Computed values

According to PET-OMat-S (machine-learned potential), InGaN2 (space group Cm) has a lowest Γ-point phonon frequency excluding acoustic modes (imaginary reported as negative) of 89.74 cm⁻¹.
At the PET-OMat-S (machine-learned potential) level, Sc3GaN4 (space group C2/c) shows a volume per atom of 11.2 Å^3/atom.
At the LDA level, α-cristobalite-like carbon dioxide ((001) in-plane biaxial strain of -2.4%) shows a ⟨ε_∞⟩ of 3.325, an orientationally averaged refractive index in the long-wavelength limit of 1.823 and a n_e − n_o of 0.033. When unstrained CO2 (solid, Pa-3) is measured, the refractive index is 1.41 (at 589 nm).
According to PBE, Cu2NiSe3 (space group P-6m2) (at 3 GPa) has a volume per atom of 19.2 Å^3/atom.
According to PBE, FeSrCO2 (space group P4/mmm) (FM state) has a bulk modulus K of 124 GPa.
At the PBE level, Co3Ti3Ge2Si (space group P-6) ((0001) in-plane biaxial strain of -2%) shows a volume per atom of 13.3 Å^3/atom.
According to EAM (force field), Ni6PtFe (space group P4/mmm) ((001) in-plane biaxial strain of +3%) has a total energy per atom referenced to zero strain of 7.385 meV/atom and an average of the two in-plane principal stresses (tension taken as positive) of 2.961 GPa.
At the PBEsol level, Ti2SnSrO6 (space group P4mm) shows a mass density of 5.464 g/cm^3, a ⟨d_NN⟩ of 2.013 angstrom, a unit-cell edge length a of 3.873 angstrom, a lattice parameter c of 8.064 angstrom and an average distance from the Sn site to its 12 nearest neighbors of 2.799 angstrom.
According to PBE, Al2GaYN4 (space group P3m1) (uniaxial [0001] strain of -1%) has a volume per atom of 12.6 Å^3/atom.
At the WC level, FeMnCaP2 (space group I-4m2) ((001) in-plane biaxial strain of -1%) shows an electronic DOS in a window of about ±0.2 eV centered on the Fermi energy of 0.896 states/eV per atom, a total energy per atom referenced to zero strain of 2.536 meV/atom and an average of the two in-plane principal stresses (tension taken as positive) of -2.844 GPa.
According to PBEsol, NiAs-type SnPt (space group P63/mmc) (uniaxial [11-20] strain of -2%) has a volume per atom of 20.2 Å^3/atom. In experiments on unstrained SnPt (P63/mmc), the volume is 19.78 Å³/atom (diffraction).
According to rev-vdW-DF2, MoZr3Se4Te4 (space group P3m1) has an electronic DOS in a window of about ±0.4 eV centered on the Fermi energy of 0.500 states/eV per atom.